[WC] Ta2O5 (tantala) in No. 65, (010) surface, 13.0 Å film: ionization potential = 5.63 eV
[HSE06@PBE] monoclinic GaAlO3(100) surface in No. 12, 11.8 Å film: ionization potential = 8.51 eV
[DFT-LDA] In2GaAsSb2(11-20) surface in No. 156, 9.0 Å film: ionization potential = 4.81 eV
[HSE06@PBE] MgZnO2(100) surface in No. 31, 9.8 Å film: ionization potential = 7.22 eV
[DFT (PBE)] Sc5InN6(100) surface in No. 12, 14.3 Å film: ionization potential = 3.04 eV
[HSE06@PBE] 2H β-gallium(II) selenide, freestanding sheet, 4 layers: ionization potential = 5.60 eV [experimental value: GaSe (phase not stated): ionisation energy = 5.4 eV]
[DFT (PBEsol)] NaCl-type magnesium selenide(110) surface, 11.7 Å film: ionization potential = 4.99 eV
[revPBE+SOC] α-germanium monotelluride(11-20) surface in No. 160, 8.3 Å film: ionization potential = 4.43 eV
[DFT (PBEsol)] rutile (titania), (110) surface, 6.5 Å film: ionization potential = 7.53 eV [experimental value: ionisation energy = 7.67 eV (single crystal, (110) face, UPS work function plus XPS valence-band edge)]
[DFT-LDA] fluorite-type strontium fluoride(110) surface, 16.3 Å film: ionization potential = 6.78 eV [experimental value: SrF2 (Fm-3m): ionisation energy = 10.96 eV (printed as work function, Fermi energy plus half the gap)]
[revTPSS] Ga2AlSbAs2(100) surface in No. 44, 8.3 Å film: ionization potential = 4.81 eV
[DFT (PBE)] NaNCO(11-20) surface in No. 160, 8.6 Å film: ionization potential = 6.07 eV
[DFT (PBEsol)] CaCdF4 in R-3m, (11-20) surface, 3.8 Å film: ionization potential = 7.46 eV
[DFT-LDA] B1 lead(II) telluride(001) surface, 13.1 Å film: ionization potential = 4.99 eV [experimental value: PbTe (Fm-3m): ionisation energy = 5 eV (sum of gap and electron affinity)]
[HSE06@PBE] Ga8Se5S3 in Cm, sheet, 2 layers (remark: doubtful): ionization potential = 6.09 eV
[DFT (PBEsol)] germanium-I(110) surface, 16.1 Å film, hydrogen-capped: ionization potential = 4.25 eV
[PBE+D3(BJ)] lonsdaleite (carbon) in No. 194, (10-10) surface, 8.7 Å film, hydrogen-capped: ionization potential = 3.05 eV
[DFT (PBEsol)] wurtzite AlSb in P63mc, (11-20) surface, 10.9 Å film: ionization potential = 5.01 eV [experimental value: AlSb (F-43m): ionisation energy = 5.2 eV]
[DFT (PBE)] Ti2N2O(010) surface in No. 36, 6.1 Å film: ionization potential = 4.81 eV
[HSE06 hybrid DFT] BiSbTe3 in No. 12, freestanding sheet, 1 layer: ionization potential = 5.36 eV
[DFT-LDA] CrSBr (chromium sulfur bromide) in No. 59, freestanding sheet, 2 layers: ionization potential = 5.64 eV
[DFT (PBEsol)] LaBiOSe2(100) surface in No. 129, 8.2 Å film: ionization potential = 4.96 eV
[HSE06 hybrid DFT] CdHgSTe(11-20) surface in No. 156, 8.7 Å film: ionization potential = 5.98 eV
[PBE+D3(BJ)] SiSSe in No. 156, freestanding sheet, 2 layers (remark: doubtful): ionization potential = 5.91 eV